Computed values

## Ba2ZrSnO6 (Fm-3m, No. 225), biaxial ε∥ = -1%, (001) plane
rigid-ion Morse (force field) results
energy relative to the unstrained cell: 3.211 meV/atom
mean in-plane stress, positive in tension: -3.657 GPa

## FeZrO3 (R-3, No. 148), with the lattice vectors of MnZrO3
PBEsol results
mean distance to the nearest neighbour: 2.073 Å
mean distance from the Fe site to its 6 nearest neighbours: 2.156 Å

## manganese distannide (I4/mcm, No. 140)
PBEsol results
net moment: 0.69 μB per atom

## TiMoCu2 (P4mm, No. 99)
EAM (force field) results
remark: doubtful: it relaxed to a cell whose proportions differ from the given one's by over 8%
lowest optical phonon at the zone centre (negative if imaginary): 148.1 cm⁻¹

## Nb3Mo3C4 (P4mm), +1.6% biaxial strain in the (001) plane
PBEsol results
density of states within about 0.2 eV of the Fermi level: 0.466 states/eV per atom
energy relative to the unstrained cell: 11.22 meV/atom
mean in-plane stress, positive in tension: 9.249 GPa

## WMoTeSe3 (P1), +2% uniaxial strain along [001]
optB88-vdW results
mean electron mass: 0.72 electron masses

## Ti2SnMoS8 (C2/m)
GFN1-xTB (tight binding) results
density of states within about 0.4 eV of the Fermi level: 0.602 states/eV per atom
shear modulus (Hill average): 22.22 GPa
Young's modulus (Hill average): 54.26 GPa

## SrSc2ZrO6 (P21/c)
PBEsol results
calculated smallest direct gap: 3.032 eV

## Cu2PbO2 (C2/c, No. 15), under biaxial strain of -2.25% in the (001) plane, other dimensions fixed
PBE results
remark: doubtful
hole mass (harmonic mean over directions): 1.422 m_e

## cupric oxide (P42/mmc, No. 131)
LDA results
volume: 10.4 Å³ per atom
experiment: CuO (C2/c): volume = 10.13 Å³/atom (diffraction)

## Sc2AlGa3P6 (Cm, No. 8), pressurized to 1.5 GPa
PBE results
lattice constant a: 11.44 Å
lattice constant b: 5.163 Å
lattice constant c: 7.561 Å
density: 3.874 g/cm³
mean distance to the nearest neighbour: 2.419 Å
mean distance from the P site to its 5 nearest neighbours: 2.564 Å

## CaGd3Pt2Si6 (P6/mmm)
PBE+U results
largest spin moment on one atom: 6.980 μB

## InGaSeTe (P3m1, No. 156)
HSE06@PBE results
remark: doubtful: the gap is so narrow that the bands may be crossed or inverted
calculated band gap: 0.14 eV

## aluminum antimonide (P63/mmc, No. 194)
PET-MAD-S 1.6 (machine-learned potential) results
energy relative to the zinc blende structure: 285.3 meV/atom

## W2MoSi6 (C222, No. 21), +2.4% strain along [100], no Poisson relaxation
PBE results
mean distance to the nearest neighbour: 2.584 Å
shortest distance from Si to its first shell of neighbours: 2.576 Å
longest distance from Si to its first shell of neighbours: 2.739 Å

## molybdenum dioxide (Fm-3m, No. 225)
r2SCAN+D3(BJ) results
largest spin moment on one atom: 1.824 μB
energy relative to the Fd-3m structure: -351.2 meV/atom

## PtPdNi2Ge4 (Pm, No. 6), biaxial ε∥ = -1.2%, (001) plane
MACE-MPA-0 (machine-learned potential) results
energy relative to the unstrained cell: 2.395 meV/atom
mean in-plane stress, positive in tension: -2.140 GPa

## Ca2Mg4AsBi3 (Cm, No. 8), under uniaxial strain of +1.2% in the [001] direction
PBE results
mean electron mass: 0.05 electron masses

## As2GaN3 (Pm, No. 6)
PET-MAD-S 1.6 (machine-learned potential) results
shear modulus (Hill average): 29.02 GPa
Young's modulus (Hill average): 72.43 GPa

## MgCu2O3, two-dimensional (2D) nanosheet
LDA results
calculated band gap: 0.00 eV

## cubic HfO2 (Fm-3m), at 4 GPa
PBEsol results
volume: 10.5 Å³ per atom
experiment: HfO2 (Fm-3m) at ambient pressure: volume = 11.15 Å³/atom (diffraction)

## Pb3Ti2SnO9 (Cm, No. 8)
BLYP results
hole mass (harmonic mean over directions): 0.758 m_e

## GeSi2C2 (R3m, No. 160), pressurized to 1 GPa
GFN1-xTB (tight binding) results
remark: doubtful: it relaxed to a cell whose proportions differ from the given one's by over 8%
density of states within about 0.2 eV of the Fermi level: 0.327 states/eV per atom

## Pb2ZrSnO6 (P4mm, No. 99)
PBE results
mean electron mass: 0.40 electron masses

## MgCd2Te3 (P3m1, No. 156)
HSE06@PBE results
calculated smallest direct gap: 1.899 eV

## niobium diselenide, two-dimensional (2D) nanosheet, +1% uniaxial strain along the shortest lattice vector
PBE results
remark: without LO-TO splitting
top optical phonon: 296 cm⁻¹

## VMo3P4 (Pmm2, No. 25)
PBEsol results
calculated band gap: 0.00 eV

## ordered Sn0.5Si0.5O2 (P21, No. 4)
PBE results
calculated band gap: 2.55 eV

## NbSiC2 (P63mc, No. 186)
SevenNet-0 (machine-learned potential) results
lowest optical phonon at the zone centre (negative if imaginary): 70.13 cm⁻¹

## FeRhPd2 (Fm-3m, No. 225), with the lattice vectors of FeCoPd2
rSCAN results
net moment: 0.99 μB per atom

## ordered Ba0.5Sr0.5Mg2 (P63mc, No. 186)
PBEsol results
remark: doubtful
density of states within about 0.4 eV of the Fermi level: 0.805 states/eV per atom

## WCrS4 (P-6m2, No. 187), with the lattice vectors of WCrSe4
PBE results
remark: doubtful
density of states within about 0.2 eV of the Fermi level: 0.145 states/eV per atom